{"formula": "platinum digermanide", "sg": "#225", "case": "on the lattice of PtSn2", "xc": "HSE12s+SOC", "lowest optical phonon at the zone centre (negative if imaginary) [cm⁻¹]": 86.17}
{"formula": "Na2MgZrTe4", "sg": "P2/m", "xc": "GGA-PBEsol", "remark": "doubtful: the gap is so narrow that the bands may be crossed or inverted", "computed band gap [eV]": 0.05}
{"formula": "beta-sodium azide", "case": "started as R3m", "xc": "WC", "formation energy [eV/atom]": -0.13, "experimental value": "formation enthalpy = 22 kJ/mol, or 0.057 eV/atom (298 K)"}
{"formula": "GaAlP2", "sg": "#160", "case": "at 6 GPa", "xc": "r2SCAN meta-GGA", "volume [Å³/atom]": 19.2}
{"formula": "Pb2Cd2SeTe3", "sg": "#6", "xc": "GGA-PBEsol", "bulk modulus [GPa]": 35}
{"formula": "Sr3Mg2Cu2As4", "sg": "#164", "xc": "r2SCAN meta-GGA", "electron effective mass [m_e]": 0.63}
{"formula": "rhombohedral aluminum carbide", "case": "-1% biaxial strain in the (10-10) plane", "xc": "HSE06 hybrid DFT", "computed smallest direct gap [eV]": 2.865}
{"formula": "Hf4Cr", "sg": "#87", "xc": "MACE-MPA-0 (machine-learned potential)", "volume [Å³/atom]": 20.1}
{"formula": "SrScTe3", "sg": "#12", "xc": "PET-OMat-S (machine-learned potential)", "shear modulus (Hill average) [GPa]": 14.31, "Young's modulus (Hill average) [GPa]": 36.70, "highest zone-centre vibration of the computed cell [cm⁻¹]": 197.2, "Poisson's ratio (Hill average)": 0.283, "longitudinal speed of sound in a polycrystal [km/s]": 3.219, "transverse speed of sound in a polycrystal [km/s]": 1.772}
{"formula": "In4P2BiSb", "sg": "#115", "xc": "GGA-PBEsol", "shear modulus (Hill average) [GPa]": 20.56, "Young's modulus (Hill average) [GPa]": 54.24, "elastic constant C11 [GPa]": 80.46, "elastic constant C12 [GPa]": 29.93, "elastic constant C13 [GPa]": 39.34, "elastic constant C33 [GPa]": 70.59}
{"formula": "silicon-III", "case": "+0.5% biaxial strain in the (110) plane", "xc": "SCC-DFTB (tight binding)", "energy relative to the unstrained cell [meV/atom]": 0.530, "mean in-plane stress, positive in tension [GPa]": 0.934}
{"formula": "Na2Mg2PSb", "sg": "#99", "xc": "r2SCAN meta-GGA", "volume [Å³/atom]": 24.2}
{"formula": "ZrTi2ZnIn2", "sg": "I4/mmm", "xc": "BEEF-vdW", "density of states within about 0.4 eV of the Fermi level [states/eV per atom]": 0.937}
{"formula": "PdAuZn", "sg": "I4mm", "xc": "r2SCAN meta-GGA", "resistivity at 300 K [μΩ cm]": 6.0}
{"formula": "B5N2As2Sb", "sg": "#160", "xc": "optB88-vdW", "computed band gap [eV]": 0.00}
{"formula": "Ti3V3C5N", "sg": "#123", "xc": "MACE-MPA-0 (machine-learned potential)", "volume [Å³/atom]": 9.4}
{"formula": "HfSn3Zr4N2", "sg": "#69", "xc": "r2SCAN meta-GGA", "remark": "without LO-TO splitting", "highest zone-center phonon [cm-1]": 566}
{"formula": "ZnCdN4F4", "sg": "#12", "xc": "PBEsol+D3(BJ)", "volume [Å³/atom]": 13.6}
{"formula": "B3 zinc oxide", "xc": "HSE06 hybrid DFT", "volume [Å³/atom]": 12.0, "experimental value": "ZnO (P63mc): volume = 11.90 Å³/atom (293 K, diffraction)"}
{"formula": "SrZn2SiAs", "sg": "#107", "xc": "r2SCAN meta-GGA", "density of states within about 0.2 eV of the Fermi level [states/eV per atom]": 0.369, "Drude plasma energy (mean over directions) [eV]": 4.426, "Drude plasma energy (in the basal plane) [eV]": 3.244, "Drude plasma energy (along c) [eV]": 6.141, "resistivity times mean free path, ρλ (mean over directions) [10⁻¹⁶ Ω m²]": 17.36, "resistivity times mean free path, ρλ (in the basal plane) [10⁻¹⁶ Ω m²]": 29.33}
{"formula": "GePtO4", "sg": "P2/m", "xc": "GGA-PBEsol", "density [g/cm³]": 9.072, "mean distance to the nearest neighbour [Å]": 1.920, "lattice constant a [Å]": 4.415, "lattice constant b [Å]": 3.035, "lattice constant c [Å]": 4.532, "β of the conventional cell [°]": 90.17}
{"formula": "PbCd3Se3Te", "sg": "#25", "case": "-3% biaxial strain in the (010) plane", "xc": "r2SCAN meta-GGA", "volume [Å³/atom]": 32.3}
{"formula": "SrYCuS3", "sg": "#63", "xc": "DFT-LDA", "formation energy [eV/atom]": -1.88}
{"formula": "Zr2Ni2Ga", "sg": "#65", "xc": "SevenNet-l3i5 (machine-learned potential)", "bulk modulus [GPa]": 119}